According to AM05, lead zirconate titanate 50/50 (space group No. 25) has a calculated direct band gap of 2.387 eV.

According to DFT-PBEsol, ordered In$_{0.625}$Sc$_{0.375}$N (space group No. 111) has an electron band mass of 0.25 m0.

According to DFT-PBE, Ta$_{2}$Si$_{3}$C$_{5}$ (space group No. 156) (+0.75% axial strain in the [0001] direction) has an atomic volume of 12.1 Å3/atom.

According to PBE+U, VNb$_{2}$KO$_{8}$ (space group No. 59) has a ΔH$_{f}$ of -2.77 eV/atom.

At the DFT (LDA) level, CdCu (space group No. 221) shows an atomic volume of 14.7 Å3/atom.

At the DFT-r2SCAN level, calcium dichloride (space group No. 136) shows an atomic volume of 28.5 Å3/atom. Experiment gives CaCl2 (Pnnm) a volume of 28.09 Å³/atom (diffraction).

According to PET-MAD-S 1.6 (machine-learned potential), Mo$_{6}$W (space group No. 69) (-3% (010) biaxial strain) has an atomic volume of 15.2 Å3/atom.

According to DFT-PBEsol, TiMnSi2 (space group P21) (+0.5% uniaxial strain along [001]) has a mean density of states in a window of roughly ±0.2 eV centred on E$_{F}$ of 0.641 states/eV per atom, a spin polarization ratio near the Fermi energy of 5.45 %, a largest single-site spin moment (m$_{max}$) of 0.588 μB, an energy relative to the unstrained structure of 0.194 meV per atom and an axial stress under uniaxial loading (tensile positive) of 0.976 GPa.

At the PET-OMat-S (machine-learned potential) level, AlIn$_{2}$Sb$_{3}$ (space group No. 156) shows a bulk modulus B$_{0}$ of 39 GPa.

According to DFT-PBEsol, Nb$_{5}$Ta$_{2}$TiC$_{4}$ (space group No. 156) has a ΔH$_{f}$ of -0.59 eV/atom.

According to MACE-MPA-0 (machine-learned potential), RuZrSr$_{2}$O$_{6}$ (space group No. 87) (-2.4% (100) biaxial strain) has an energy relative to the unstrained structure of 13.04 meV per atom and an average in-plane stress (σ$_{xx}$ + σ$_{yy}$)/2 (tensile > 0) of -6.619 GPa.

At the PBE+SOC level, Ta2GeC (space group P3m1) shows a DOS(E$_{F}$) of 0.536 states/eV per atom and an average v$_{F}$ of 3.388 10⁵ m/s.

According to HSE03, BaTiO3 (space group Amm2) has a calculated band gap of 3.51 eV. Measurements on BaTiO3 (P4mm) find a band gap of 3.05 eV (approximate value).

At the SevenNet-0 (machine-learned potential) level, In$_{2}$Cd$_{3}$GeO$_{8}$ (space group No. 8) (+2.25% (001) biaxial strain) shows an atomic volume of 14.2 Å3/atom.

According to PET-OMat-S (machine-learned potential), yttrium nickel borocarbide (space group No. 139) has an atomic volume of 10.9 Å3/atom.

According to EAM (force field), AlAuAg (space group No. 160) (remark: doubtful: it relaxed to a cell whose proportions differ from the given one's by over 8%) has an atomic volume of 16.9 Å3/atom.

According to DFT (LDA), a sheet of VSSe (in the unit cell of TiSSe) has a net magnetization of 0.30 Bohr magnetons per atom.

According to ADP (force field), copper has an atomic volume of 11.8 Å3/atom. Measurements on it find a volume of 11.81 Å³/atom (diffraction).

According to SevenNet-l3i5 (machine-learned potential), Ge2Si (space group P3m1) (+1.5% biaxial strain in the (0001) plane) has an atomic volume of 22.9 Å3/atom.

According to optB88-vdW, SnZrPb$_{2}$O$_{6}$ (space group No. 25) (-1% (001) biaxial strain) has an electron band mass of 0.50 m0.

At the DFT-PBEsol level, MgCu6Zn (space group P4/mmm) (+1.6% biaxial strain in the (110) plane) shows a mean density of states in a window of roughly ±0.2 eV centred on E$_{F}$ of 0.297 states/eV per atom, an energy relative to the unstrained structure of 4.027 meV per atom and an average in-plane stress (σ$_{xx}$ + σ$_{yy}$)/2 (tensile > 0) of 3.564 GPa.

At the rigid-ion Morse (force field) level, Cu2O (space group Pn-3m) (+1% uniaxial strain along [111]) shows an atomic volume of 13.0 Å3/atom. In the lab, unstrained Cu2O (Pn-3m) shows a volume of 12.97 Å³/atom (diffraction).

At the PET-OMat-S (machine-learned potential) level, Pb$_{2}$Mo (space group No. 180) shows an atomic volume of 22.5 Å3/atom.

According to MACE-MPA-0 (machine-learned potential), SnFe$_{3}$Ge (space group No. 160) (-2.25% (0001) biaxial strain) has an energy relative to the unstrained structure of 13.00 meV per atom and an average in-plane stress (σ$_{xx}$ + σ$_{yy}$)/2 (tensile > 0) of -6.636 GPa.

According to HSEsol, Zn$_{4}$CdSSe$_{4}$ (space group No. 44) has a calculated band gap of 2.17 eV.

At the DFT-r2SCAN level, In2GaS3 (space group Immm) shows an atomic volume of 21.3 Å3/atom.

At the DFT-PBEsol level, Co$_{2}$NCl (space group No. 156) (remark: doubtful) shows a net magnetization of 0.28 Bohr magnetons per atom.

At the DFT-PBEsol level, Ni$_{6}$CoPt (space group No. 123) shows an atomic volume of 11.0 Å3/atom.

At the DFT-PBE level, a sheet of BiSb$_{5}$Te$_{9}$ shows a hole eff. mass (directional harmonic avg.) of 0.549 m0.

According to DFT-PBE, TiBi$_{2}$ZnO$_{6}$ (space group No. 38) has a relative energy vs. the P4mm polymorph of -10.67 meV per atom.

At the PET-OMAD-S (machine-learned potential) level, ScBN$_{2}$ (space group No. 156) shows a frequency of the lowest Γ-point optical mode (negative values denote imaginary frequencies) of 76.30 cm-1.

According to PBE0@PBE, Hf$_{2}$SnBaO$_{6}$ (space group No. 25) (+1.6% (001) biaxial strain) has a calculated direct band gap of 4.766 eV.